Calculated properties

alpha-boron trioxide [P3_121], neutral B_i, periodic cell with 45 atoms by HSE06@PBE (remark: doubtful) => calculated widest gap near the Fermi level 2.319 eV [expt.: undoped B2O3 (α, hexagonal, P3121): band gap 9.0 eV]
In2GaAl2As5 [Cm], neutral Ga_In (site 2 of 2), periodic cell with 30 atoms by RPBE => calculated widest gap near the Fermi level 0.521 eV, calculated gap between filled and empty levels 0.521 eV
Na2Ta4O11 [R-3c], Li_Na, 1 of 4 replaced by HSE03 => calculated widest gap near the Fermi level 4.655 eV, calculated gap between filled and empty levels 4.655 eV [expt.: undoped Na2Ta4O11 (R-3c): band gap 4.3 eV (powder)]
In2B3N5 [Imm2], C_N (site 1 of 3), with 20% carbon by DFT-r2SCAN => calculated widest gap near the Fermi level 1.185 eV, calculated gap between filled and empty levels 0.000 eV
β-silicon nitride [P6_3/m], Al_Si, with 16.7% aluminum by HSE06+D3(BJ) => calculated widest gap near the Fermi level 4.677 eV, calculated gap between filled and empty levels 0.000 eV, largest spin moment on one atom 0.239 μB [expt.: undoped Si3N4 (cubic spinel, Fd-3m): band gap 4.8 eV (powder, soft X-ray absorption and emission spectroscopy)]
Ba2Ta2O7 [Imma], neutral Ba vacancy (4-fold site), 44-atom cell by DFT-PBE => calculated widest gap near the Fermi level 3.007 eV, calculated gap between filled and empty levels 0.000 eV
Si3GeO8 [P1], neutral Ge_Si (site 2 of 3), periodic cell with 24 atoms by PBEsol+D3(BJ) => calculated widest gap near the Fermi level 4.699 eV, calculated gap between filled and empty levels 4.699 eV
wurtzite boron phosphide, Ga_B, 1 of 18 replaced by GFN1-xTB (tight binding) => calculated widest gap near the Fermi level 2.204 eV, calculated gap between filled and empty levels 2.204 eV [expt.: undoped BP (adamantine, F-43m): band gap 2.0 eV (300 K)]
CdHgS2 [R3m], neutral F_i, periodic cell with 28 atoms by DFT-PBEsol => calculated widest gap near the Fermi level 0.244 eV, calculated gap between filled and empty levels 0.000 eV
wurtzite zinc sulphide, N_S, 1 of 18 replaced by DFT-PBE => calculated widest gap near the Fermi level 1.951 eV, calculated gap between filled and empty levels 0.000 eV [expt.: undoped ZnS (2H, P63mc): band gap 3.91 eV (2 K, gap at Gamma)]
Ge3Si5 [P1] by DFT-r2SCAN => calculated widest gap near the Fermi level 0.435 eV, calculated gap between filled and empty levels 0.435 eV
tin carbide [P6_3mc] by DFT-PBE => calculated widest gap near the Fermi level 0.805 eV, calculated gap between filled and empty levels 0.805 eV
MgScAlO4 [R3m], Cd substituting for Al, 1 in 4 by DFT-HSE06 => calculated widest gap near the Fermi level 3.961 eV, calculated gap between filled and empty levels 0.406 eV, net spin moment of the cell 1 μB, largest spin moment on one atom 0.347 μB
CsBC7 [Amm2], P substituting for C (site 2 of 5), 14.3% P by PBE+D3 (remark: doubtful) => calculated widest gap near the Fermi level 0.366 eV
ScZnInO4 [R3m], neutral O interstitial, under +3% of biaxial strain in the (0001) plane, 28-atom cell by DFT-PBEsol => calculated widest gap near the Fermi level 1.419 eV, calculated gap between filled and empty levels 1.419 eV
ScGaAl6N8 [C2/m], C_N (next to 4 Al and 2 Ga), with 4.17% carbon by WC (remark: doubtful: the moment doesn't fit the electron count, so bands are partly filled on this k-mesh) => calculated widest gap near the Fermi level 2.279 eV, calculated gap between filled and empty levels 0.000 eV
Y2TaNbO8 [P1] by HSE06@PBE => calculated widest gap near the Fermi level 4.736 eV, calculated gap between filled and empty levels 4.736 eV
spinel zinc gallate, neutral V_O, periodic cell with 28 atoms by DFT-PBE => calculated widest gap near the Fermi level 1.216 eV, calculated gap between filled and empty levels 1.216 eV
GaAl3O6 [R3] by DFT-HSE06 => calculated widest gap near the Fermi level 6.718 eV, calculated gap between filled and empty levels 6.718 eV [expt.: GaAl3O6 (alloy, R-3c): band gap 7.88 eV (film, XPS energy-loss onset)]
TiSiN2O [Cc], neutral Li_i, periodic cell with 30 atoms by DFT-PBE => calculated widest gap near the Fermi level 2.420 eV, calculated gap between filled and empty levels 0.058 eV
W3MoSe8 [Pmm2] by DFT-HSE06 => calculated widest gap near the Fermi level 1.294 eV, calculated gap between filled and empty levels 1.294 eV
Ga3Al2PAs4 [Cm] by HSE06@PBE => calculated widest gap near the Fermi level 1.811 eV, calculated gap between filled and empty levels 1.811 eV
MgZn2O3 [P3m1], neutral Zn vacancy (site 2 of 4), 36-atom cell by DFT-PBEsol (remark: doubtful: the moment doesn't fit the electron count, so bands are partly filled on this k-mesh) => calculated widest gap near the Fermi level 1.297 eV, calculated gap between filled and empty levels 0.000 eV [expt.: MgZn2O3 (alloy, P63mc): band gap 3.99 eV (film, optical transmission)]
In3GaO6 [R3], Zn_In (site 1 of 3), 1 of 12 replaced by DFT (LDA) => calculated widest gap near the Fermi level 1.212 eV, calculated gap between filled and empty levels 0.000 eV
hafnium titanate [C2/m], Ta_Hf, 1 of 6 replaced by DFT-PBE => calculated widest gap near the Fermi level 2.773 eV, calculated gap between filled and empty levels 0.000 eV [expt.: HfTiO4 (orthorhombic, Pbcn): optical gap 3.42 eV (nanostructure, nanocrystalline sputtered film, allowed indirect transition, optical transmission)]
potassium tetrachloroplatinate(II) [P4/mmm], Br_Cl, 1 of 16 replaced by HSE03 => calculated widest gap near the Fermi level 3.003 eV, calculated gap between filled and empty levels 3.003 eV
MgZn5O6 [Cm], N_O (site 5 of 6), with 16.7% nitrogen by PBE+D3 (remark: doubtful) => calculated widest gap near the Fermi level 0.616 eV
KTO [P4/mmm], neutral V_O (site 1 of 2), biaxial ε_∥ = -1% on (001), 30 atoms/cell by HSE03 => calculated widest gap near the Fermi level 2.812 eV, calculated gap between filled and empty levels 0.000 eV [expt.: undoped KTaO3 (perovskite, Pm-3m): band gap 3.5 eV]
InGa2AlO6 [R3], neutral Ga vacancy (site 1 of 2), 40-atom cell by DFT-PBEsol => calculated widest gap near the Fermi level 2.626 eV, calculated gap between filled and empty levels 0.000 eV
HgZn2S2Se [P3m1], Al substituting for Hg (next to 1 S and 3 Se), 16.7% Al by PBEsol0 => calculated widest gap near the Fermi level 0.416 eV, calculated gap between filled and empty levels 0.000 eV
CdZnIn4O8 [F-43m] by PBE0@PBE => calculated widest gap near the Fermi level 3.370 eV, calculated gap between filled and empty levels 3.370 eV
Ga2AlPAs2 [I-4m2] by HSE06@PBE => calculated widest gap near the Fermi level 2.091 eV, calculated gap between filled and empty levels 2.091 eV